We ran PET-MAD-S 1.6+D3(BJ) (machine-learned potential) on the gallium aluminum nitride GaAl2N3 (#156) (-2% biaxial strain in the (0001) plane) and found that its volume is 10 Å³ per atom. We ran DFT (LDA) on the rubidium lanthanum fluoride RbLaF4 (#166) (+1.6% biaxial strain in the (0001) plane) and found that its volume is 18 Å³ per atom. In experiments on unstrained RbLaF4 (Pnma), the volume is 16.84 Å³/atom (295 K, diffraction). We ran DFT (PBEsol) on AsPdSi (#216) and found that its volume is 17 Å³ per atom. When the lead tin sulfide PbSnS2 (#26) is calculated with DFT (LDA), the volume is 24 Å³ per atom. We ran DFT (PBEsol) on Si3GeSn2 (I-4m2) and found that its volume is 25 Å³ per atom. We ran PBE+D3(BJ) on InGaS2 (P-6m2) and found that its volume is 24 Å³ per atom. We ran EAM (force field) on Mg2Pb (Fm-3m) (+3% uniaxial strain along [001]) and found that its volume is 31 Å³ per atom. In the lab, unstrained Mg2Pb (Fm-3m) shows a volume of 26.38 Å³/atom (293 K, diffraction). When SSeSn (#187) is calculated with PBE+D3(BJ), the volume is 23 Å³ per atom. When Sn5STe4 (I4/mmm) (+0.75% uniaxial strain along [001]) is calculated with DFT (PBE), the volume is 32 Å³ per atom. When the lanthanum silver tantalum oxide LaAgTa2O7 (#119) (+2% uniaxial strain along [110]) is calculated with DFT (PBE), the volume is 15 Å³ per atom. We ran DFT (PBEsol) on Ga2CuSn intermetallic (#25) and found that its volume is 18 Å³ per atom. When GeBiSb3Se7 (P3m1) is calculated with r2SCAN+rVV10, the volume is 27 Å³ per atom. We ran RPBE on NiCuAl (I4mm) and found that its volume is 13 Å³ per atom. When the copper aluminum titanium oxide CuAlTi2O6 (#146) (-3% uniaxial strain along [1-100]) is calculated with DFT (PBE), the volume is 10 Å³ per atom. When the hafnium vanadium nitride Hf3V2N5 (#71) is calculated with DFT (PBE), the volume is 11 Å³ per atom. When the indium scandium nitride In5Sc3N8 (#35) (-1.5% biaxial strain in the (010) plane) is calculated with CHGNet 0.3.0+D3(BJ) (machine-learned potential), the volume is 15 Å³ per atom. We ran PET-OMat-S (machine-learned potential) on antiperovskite CCo3Sn and found that its volume is 11 Å³ per atom. We ran DFT (PBEsol) on tetragonal PbTiO3 (P4mm) and found that its volume is 13 Å³ per atom. As measured, PbTiO3 (P4mm) has a volume of 12.67 Å³/atom (158 K, diffraction). We ran DFT (r2SCAN) on hollandite-type MnO2 (no spin) and found that its volume is 11 Å³ per atom. Experimentally, MnO2 (I4/m) has a volume of 11.43 Å³/atom (diffraction). When Sb4Se3Te3 (#31) (+1% biaxial strain in the (010) plane) is calculated with PBE+D3(BJ), the volume is 29 Å³ per atom. We ran DFT (PBEsol) on Ge2Ni3PtSi2 (#6) (+0.5% uniaxial strain along [010]) and found that its volume is 13 Å³ per atom. We ran PBE+D3(BJ) on AsHg6P (#187) and found that its volume is 22 Å³ per atom. When the ruthenium vanadium oxide RuVO4 (#14) (+1% biaxial strain in the (001) plane) is calculated with PET-OMAD-S (machine-learned potential), the volume is 9 Å³ per atom. When the tin germanide SnGe3 (#156) (-2.4% uniaxial strain along [0001]) is calculated with DFT (PBEsol), the volume is 25 Å³ per atom.